[hybrid DFT (HSE06)] Rb2Hf2O5 in C2/m, monoclinic: cell volume per atom = 19 Å³ per atom
[DFT (r2SCAN)] La3RhAu5 in P-62m, hexagonal: cell volume per atom = 24 Å³ per atom
[r2SCAN+U] KNiCl3 in Imma, orthorhombic: cell volume per atom = 22 Å³ per atom [experimental value: KNiCl3 (P63cm): volume = 23.80 Å³/atom (diffraction)]
[DFT (r2SCAN)] K2La2MnO5 in R3m: cell volume per atom = 17 Å³ per atom
[r2SCAN+rVV10] ZnAlSbTe in Pmm2: cell volume per atom = 29 Å³ per atom
[r2SCAN+rVV10] Ca7Se6Cl2 in P4/mmm, tetragonal: cell volume per atom = 27 Å³ per atom
[DFT (r2SCAN)] SrSi2 in P6/mmm: cell volume per atom = 23 Å³ per atom [experimental value: SrSi2 (P4132): volume = 23.26 Å³/atom (diffraction)]
[DFT (PBE)] Rb4SnO3 in P-1, triclinic: cell volume per atom = 27 Å³ per atom
[DFT (PBE)] Lu3NiOs5 in P-3m1, trigonal: cell volume per atom = 17 Å³ per atom
[r2SCAN+U] Ca2HfVO6 in P21/c, monoclinic: cell volume per atom = 12 Å³ per atom
[DFT (r2SCAN)] Hf2Ti3S2 in C2/c, monoclinic: cell volume per atom = 16 Å³ per atom
[DFT (r2SCAN)] Mn2FeTaO6 in R-3, rhombohedral: cell volume per atom = 11 Å³ per atom
[DFT (r2SCAN)] Ta3Fe5B2 in P4/mbm, tetragonal: cell volume per atom = 11 Å³ per atom
[r2SCAN+rVV10] Li2Pt(OH)6 in R-3: cell volume per atom = 7 Å³ per atom
[DFT (r2SCAN)] LiNiSb in F-43m, cubic: cell volume per atom = 17 Å³ per atom
[HSEsol] Li2BeF4 in I-42m, tetragonal: cell volume per atom = 11 Å³ per atom [experimental value: Li2BeF4 (R-3): volume = 10.82 Å³/atom (diffraction)]
[r2SCAN+U] Cu3V2F12 in P-1: cell volume per atom = 12 Å³ per atom
[DFT (PBE)] Li2MoO4 in P21: cell volume per atom = 19 Å³ per atom [experimental value: Li2MoO4 (R-3): volume = 13.49 Å³/atom (150 K, diffraction)]
[r2SCAN+U+rVV10] Cr(OH)2F·H2O in P21: cell volume per atom = 8 Å³ per atom
[r2SCAN+rVV10] Rb4Si2Se3S3 in Cm: cell volume per atom = 31 Å³ per atom
[DFT (r2SCAN)] Ti4MoAl5 in P4/mmm, tetragonal: cell volume per atom = 16 Å³ per atom
[DFT (r2SCAN)] LaAgAu in I4mm, tetragonal: cell volume per atom = 24 Å³ per atom
[hybrid DFT (HSE06)] BaCO3 in Fm-3m, cubic: cell volume per atom = 25 Å³ per atom [experimental value: BaCO3 (Pnma): volume = 15.23 Å³/atom (298 K, diffraction)]
[DFT (r2SCAN)] Ca3Lu2Ge3 in P63/mcm: cell volume per atom = 26 Å³ per atom
[r2SCAN+rVV10] Ru3As4Te2 in P21/c, monoclinic: cell volume per atom = 19 Å³ per atom
[r2SCAN+rVV10] BaBi2O4 in I4/mmm, tetragonal: cell volume per atom = 18 Å³ per atom
[r2SCAN+rVV10] Li2MnBeP2 in P4/nmm: cell volume per atom = 15 Å³ per atom
[r2SCAN+rVV10] CsSrCl3 in Cmcm: cell volume per atom = 33 Å³ per atom
[DFT (r2SCAN)] BaTiS3 in P21, monoclinic: cell volume per atom = 23 Å³ per atom [experimental value: BaTiS3 (P63/mmc): volume = 22.92 Å³/atom (diffraction)]
[DFT (r2SCAN)] Hf2Fe in Fd-3m: cell volume per atom = 18 Å³ per atom [experimental value: volume = 18.29 Å³/atom (diffraction)]
[DFT (PBE)] MgScO(BO3) in Cm: cell volume per atom = 10 Å³ per atom
[r2SCAN+rVV10] Ca3Cu2O4Cl2 in I4/mmm, tetragonal: cell volume per atom = 14 Å³ per atom